First-principles data

PBEsol predicts that monoclinic Zn8AlGa (C2/m) has a volume per atom of 14.7 Å3/atom.
PBEsol gives hexagonal Y3Sc3RhPb2 (P-62m) a volume per atom of 24.6 Å3/atom.
SevenNet-0 (machine-learned potential) predicts that cubic SrCaRuH6 (F-43m) has a volume per atom of 11.5 Å3/atom.
r2SCAN+D3(BJ) gives monoclinic TiTeSe2 (Pm) a volume per atom of 23.2 Å3/atom.
r2SCAN gives AgTeCl2F4 (I4/mmm) a volume per atom of 23.1 Å3/atom.
r2SCAN gives orthorhombic Rh3Ni5 (Cmmm) (remark: doubtful) a volume per atom of 12.0 Å3/atom.
PBEsol gives monoclinic TiTa2W2Mo4 (C2/m) a volume per atom of 15.8 Å3/atom.
r2SCAN+D3(BJ) predicts that trigonal CdI2 (P-3m1) has a volume per atom of 36.2 Å3/atom. In experiments on it, the volume is 35.47 Å³/atom (diffraction).
r2SCAN gives orthorhombic Ga3Al2P5 (Imm2) a volume per atom of 20.4 Å3/atom.
SevenNet-0 (machine-learned potential) predicts that monoclinic ScTaO4 (P21) has a volume per atom of 11.2 Å3/atom.
PET-OMat-S (machine-learned potential) predicts that tetragonal Fe2AlB2 (P4/mbm) has a volume per atom of 8.8 Å3/atom. Measurements on Fe2AlB2 (Cmmm) find a volume of 9.28 Å³/atom (diffraction).
PBEsol predicts that orthorhombic Au9Cu2Ag (Cmmm) has a volume per atom of 16.1 Å3/atom.
LDA gives orthorhombic Y3PSb2 (Fmmm) a volume per atom of 25.6 Å3/atom.
PET-MAD-S 1.6 (machine-learned potential) gives Ba3Sr4 (I4/mmm) a volume per atom of 58.7 Å3/atom.
SG4 gives orthorhombic Mg2TiCuZn2CdSi2 (Amm2) a volume per atom of 16.0 Å3/atom.
HSE06 gives orthorhombic LaCuHf2N4 (Cmcm) a volume per atom of 12.6 Å3/atom.